HSEsol gives TiNbO₄ (space group I4̄m2) a net magnetic moment μ of 0.15 μ_B/atom. rev-vdW-DF2 gives RhCo₇ (space group Fmmm) a net magnetic moment μ of 1.52 μ_B/atom. PW91 gives rhombohedral lanthanum orthoferrite a net magnetic moment μ of 0.00 μ_B/atom. As measured, LaFeO3 (orthorhombic perovskite, Pnma) has a saturation moment per atom of 0.0088 μB (single crystal, in a saturating field, weak ferromagnetic moment of canted antiferromagnet, bulk). DFT (PBE) predicts that Ag2Co2AlGaO6 (space group Pmm2) (remark: not the ground state) has a net magnetic moment μ of 0.51 μ_B/atom. DFT (PBE) gives Li₄NiZnSi₂ (space group P3̄m1) a net magnetic moment μ of 0.00 μ_B/atom. PBE+U predicts that Ba₃ScVO₆ (space group C2/c) has a net magnetic moment μ of 0.18 μ_B/atom. DFT (PBEsol) gives Gd₂Mo₂O₇ (space group Fd3̄m) a net magnetic moment μ of 1.64 μ_B/atom. As measured, Gd2Mo2O7 (Fd-3m) has a saturation moment per atom of 1.436 μB (cubic pyrochlore, powder, 2.5 K, magnetisation). PBE0 gives AgFeC₂O₆ (space group R3̄) (remark: not the ground state) a net magnetic moment μ of 0.50 μ_B/atom. r2SCAN meta-GGA predicts that manganese tetraboride (space group Immm) (FM state) has a net magnetic moment μ of 0.13 μ_B/atom. DFT (PBEsol) gives orthorhombic lithium copper vanadate (-3% (010) biaxial strain) a net magnetic moment μ of 0.14 μ_B/atom. When unstrained LiCuVO4 (Imma) is measured, the saturation moment per atom is 0.1643 μB (single crystal, in a saturating field, along c, 1.3 K, pulsed-field magnetisation). DFT (PBE) predicts that Nb₃V₂N₅ (space group C2/m) (remark: not the ground state) has a net magnetic moment μ of 0.16 μ_B/atom. PBE+U predicts that MnZnOS (space group P3m1) (-0.75% uniaxial strain along [0001]) has a net magnetic moment μ of 1.25 μ_B/atom.